DFT results

When Pt2CuAl [I4/mmm] is calculated with PET-MAD-S 1.6 (machine-learned potential), the atomic volume is 13.8 A^3/atom. We ran MACE-MPA-0 (machine-learned potential) on Zn2Cd4SeS3Te2 [C2] (-1.5% biaxial strain parallel to (001)) and found that its atomic volume is 27.4 A^3/atom. We ran r2SCAN on AgCsAsCl6 [C2] (+0.5% axial strain in the [001] direction) and found that its atomic volume is 33.9 A^3/atom. When ZnNb2 [I4/mcm] is calculated with PBEsol, the atomic volume is 16.3 A^3/atom. We ran PET-OMAD-S (machine-learned potential) on Au6Sb3Te2Se [Cm] and found that its atomic volume is 22.7 A^3/atom. When GePtS2Se2 [Imm2] is calculated with PBEsol, the atomic volume is 21.0 A^3/atom. When Bi3Rb3Te2SSe3 [Cm] is calculated with optB88-vdW, the atomic volume is 34.5 A^3/atom. As measured, HgS (F-43m) has a volume of 25.05 Å³/atom (diffraction). When HgS (mercury(II) sulfide) [R3m] is calculated with r2SCAN, the atomic volume is 26.1 A^3/atom. When Ti2NiB2 [P4/mbm] is calculated with TPSS, the atomic volume is 10.3 A^3/atom. Experimentally, SnTa3 (Pm-3n) has a volume of 18.36 Å³/atom (diffraction). We ran LDA on A15 SnTa3 and found that its atomic volume is 17.9 A^3/atom. When RuTi4 [R-3m] is calculated with HISS, the atomic volume is 15.8 A^3/atom. We ran PBEsol on PtIrMo4Nb2 [Pmmm] and found that its atomic volume is 15.7 A^3/atom. When NbSi5C6 [P3m1] is calculated with PET-OMat-S (machine-learned potential), the atomic volume is 11.1 A^3/atom. When LaCuSi3 [I4mm] is calculated with HSE12s, the atomic volume is 17.9 A^3/atom. We ran PBEsol on Ge7Sb [R3m] and found that its atomic volume is 20.1 A^3/atom. When Al2MgB6 [R-3m] is calculated with PBEsol, the atomic volume is 8.7 A^3/atom. We ran PET-OMat-S (machine-learned potential) on PtPdRhZr [Pmmm] and found that its atomic volume is 16.1 A^3/atom. Experimentally, BaO2 (I4/mmm) has a volume of 16.52 Å³/atom (diffraction). When BaO2 (barium dioxide) [C2/m] is calculated with LDA, the atomic volume is 15.7 A^3/atom. When GaSb6P2As5 [R3m] is calculated with PBEsol, the atomic volume is 26.7 A^3/atom. When AuMoZr2 [Fm-3m] (+2% biaxial strain parallel to (001)) is calculated with EAM (force field), the atomic volume is 20.5 A^3/atom. When RbCsHCl [R3m] (-0.8% biaxial strain parallel to (0001)) is calculated with LC-ωPBE, the atomic volume is 34.8 A^3/atom. We ran r2SCAN on L21 AlPd2Zr (+2% biaxial strain parallel to (001)) and found that its atomic volume is 16.7 A^3/atom. When Ag3Zn3Au2La4 [Fmm2] is calculated with r2SCAN, the atomic volume is 23.8 A^3/atom. We ran PET-OMAD-S (machine-learned potential) on CdCa4Ba [P4/mmm] (+1.5% biaxial strain parallel to (001)) and found that its atomic volume is 38.9 A^3/atom. We ran r2SCAN on InCuSSe [I2_12_12_1] and found that its atomic volume is 22.8 A^3/atom. When Ba2PdAuP2 [P-6m2] is calculated with MACE-MPA-0 (machine-learned potential), the atomic volume is 25.3 A^3/atom. When ZrTiAg [I4mm] is calculated with EAM (force field), the atomic volume is 19.6 A^3/atom. We ran N12 on Cs3RbC4N4 [Fmm2] and found that its atomic volume is 30.3 A^3/atom. When GaYO3 [R3c] is calculated with LDA, the atomic volume is 11.1 A^3/atom. We ran BLYP on AuAg2LiNa2C6 [C2] and found that its atomic volume is 21.5 A^3/atom. When In2B2AsP3 [P3m1] is calculated with LDA, the atomic volume is 17.2 A^3/atom. When CdAs2 [I4122] (-1.5% uniaxial strain along [110]) is calculated with TM, the atomic volume is 24.3 A^3/atom.